Computed values

Q: What does DFT (PBEsol) give for epsilon-Au3In (+0.75% (001) biaxial strain)?
A: The atomic volume is 18.0 Å³/atom.
When unstrained Au3In (Pmmn) is measured, the volume is 17.98 Å³/atom (diffraction).

Q: What does GFN1-xTB (tight binding) give for h-boron nitride?
A: The atomic volume is 9.3 Å³/atom.
Experimentally, it has a volume of 9.04 Å³/atom (diffraction).

Q: What does DFT (PBEsol) give for HgSn2ZnSe4 (#12)?
A: The B_0 is 58 GPa.

Task: estimate the N12 result for Ba2IrZnN (#123) (under uniaxial strain of +2% in the [110] direction).
Answer: electronic density of states near the Fermi level (within about 0.2 eV) 0.475 states/eV per atom, E(ε) − E(0) 0.522 meV atom⁻¹ and uniaxial stress (+ tensile, − compressive) 0.395 GPa

Task: estimate the SevenNet-0 (machine-learned potential) result for Nb4ZnC2S (#187).
Answer: atomic volume 14.6 Å³/atom

Task: estimate the DFT (PBEsol) result for ZrTa3Ge2 (#107).
Answer: atomic volume 17.5 Å³/atom

Task: estimate the DFT (r2SCAN) result for Sc5Cr (#65) (remark: not the ground state).
Answer: calculated density 3.328 g/cc, nearest-neighbor distance averaged over all atoms 2.954 Å, a-axis lattice constant 5.044 Å, unit cell dimension b 15.80 Å, lattice constant c 3.465 Å and average first-shell bond length around the Sc site 3.291 Å

Q: What does DFT (PBEsol) give for Cd5MgS4Se2 (#164)?
A: The B_0 is 78 GPa.

Task: estimate the PET-OMat-S (machine-learned potential) result for NbWSnP (#44).
Answer: lowest q = 0 optical phonon frequency ν_opt (minus sign if imaginary) 122.3 cm^-1

Task: estimate the LC-ωPBE result for chalcopyrite copper aluminum selenide (#122) (under uniaxial strain of +0.75% in the [110] direction).
Answer: lowest q = 0 optical phonon frequency ν_opt (minus sign if imaginary) 67.72 cm^-1

Q: What does MACE-MPA-0 (machine-learned potential) give for MgSeO4 (I-4)?
A: The atomic volume is 19.6 Å³/atom.

Q: What does DFT (r2SCAN) give for Ga3BP4 (#160) (under uniaxial strain of +2% in the [0001] direction) (remark: doubtful)?
A: The static dielectric constant is 11.2.

Task: estimate the PBEsol+SOC result for MoRu4Al3 (#123).
Answer: calculated band gap 0.00 eV

Q: What does DFT (PBEsol) give for Mg2ZnO3 (#12)?
A: The atomic volume is 9.5 Å³/atom.

Q: What does DFT (PBEsol) give for CsRb2SbF6 (#146)?
A: The elastic constant C44 is 8.50 GPa, the maximum zone-centre vibrational frequency of the computational cell is 437.9 cm^-1, the energy of mixing ΔE_mix (reference states: Rb3SbF6 and Cs3SbF6, both in space group R3) is 1.347 meV atom⁻¹, the Poisson's ratio (Voigt–Reuss–Hill average) is 0.340, the polycrystalline longitudinal sound velocity is 2.702 km s⁻¹ and the shear sound speed (polycrystalline) is 1.331 km s⁻¹.

Task: estimate the hybrid DFT (HSE06) result for Pb2Cd2S3Te (#8) (under uniaxial strain of +0.8% in the [010] direction).
Answer: a-axis lattice constant 13.57 Å, unit cell dimension b 4.070 Å, lattice constant c 7.672 Å, calculated density 6.800 g/cc, nearest-neighbor distance averaged over all atoms 2.723 Å and shortest center-to-vertex distance in the Te coordination polyhedron 2.885 Å

Task: estimate the MS-PBEl result for Ta3Mo3Ge2Si (#189).
Answer: electronic density of states near the Fermi level (within about 0.2 eV) 0.341 states/eV per atom

Q: What does r2SCAN+rVV10 give for GaAl2InAs2PSb (#6) (remark: doubtful: it includes the strain energy of another functional's geometry)?
A: The energy of mixing ΔE_mix (reference states: GaAl3As2PSb and GaIn3As2PSb, both in space group Pm) is 0.322 meV atom⁻¹.

Q: What does SCAN+rVV10 give for PtAl4Si (#123)?
A: The electronic density of states near the Fermi level (within about 0.2 eV) is 0.245 states/eV per atom.

Task: estimate the HSE12s result for NiPdZn2As2 (#115).
Answer: atomic volume 16.1 Å³/atom

Q: What does WC give for TaPd2In (#123)?
A: The formation energy from the elements is -0.38 eV/atom.

Q: What does PBEsol+SOC give for PVO4 (#141)?
A: The total magnetic moment per atom is 0.33 μB/atom.

Task: estimate the SG4 result for Al5As2Sb3 (#160).
Answer: atomic volume 26.5 Å³/atom

Q: What does hybrid DFT (HSE06) give for VIr3 (Pm-3m) (at 6 GPa)?
A: The lowest q = 0 optical phonon frequency ν_opt (minus sign if imaginary) is 127.9 cm^-1.

Q: What does TM give for Nb3W2Mo (#10) (under uniaxial strain of +1.5% in the [001] direction)?
A: The electronic density of states near the Fermi level (within about 0.2 eV) is 0.666 states/eV per atom.

Task: estimate the r2SCAN+rVV10 result for La2ZnO4 (I4/mmm).
Answer: formation energy from the elements -3.08 eV/atom

Q: What does HSE06+D3 give for YBrCl2 (P1)?
A: The calculated band gap is 5.54 eV.

Q: What does HSE06+D3(BJ) give for TaWSe3S (Pm) (-1.5% biaxial strain in the (001) plane)?
A: The electronic density of states near the Fermi level (within about 0.2 eV) is 0.334 states/eV per atom, the E(ε) − E(0) is 7.397 meV atom⁻¹ and the ⟨σ_∥⟩ (tension positive) is -4.288 GPa.

Task: estimate the DFT (PBEsol) result for PtCoO2 (R-3m) (remark: doubtful: two programs disagree under PBEsol).
Answer: Drude plasma energy ħω_p along the c axis 0.134 eV and (ρλ)_c 20720 10⁻¹⁶ Ω m²

Task: estimate the DFT (r2SCAN) result for TiNbGe2As2 (#99).
Answer: atomic volume 16.8 Å³/atom

Q: What does DFT-LDA give for In2ZrF6 (#164) (-3.6% (0001) biaxial strain)?
A: The atomic volume is 15.7 Å³/atom.

Task: estimate the hybrid DFT (HSE06) result for Ti4O5 (#87).
Answer: electronic density of states near the Fermi level (within about 0.2 eV) 0.301 states/eV per atom